Compound	Symmetry	System	Theory	Remark	Highest zone-center phonon frequency [cm-1]	measured
Ag2CuSiS4	#82	-	PBEsol	without LO-TO splitting	482	-
MgHfIr2	Fm-3m	-	PET-OMAD-S (machine-learned potential)	without LO-TO splitting	311	-
ilmenite NiTiO3	R-3	-0.5% uniaxial strain along [0001]	SevenNet-l3i5 (machine-learned potential)	not the ground state; without LO-TO splitting	661	unstrained NiTiO3 (R-3): highest zone-centre phonon = 705 cm⁻¹ (powder, Raman spectroscopy)
AlB3AsSb3	#25	-	PET-OMAD-S (machine-learned potential)	without LO-TO splitting	606	-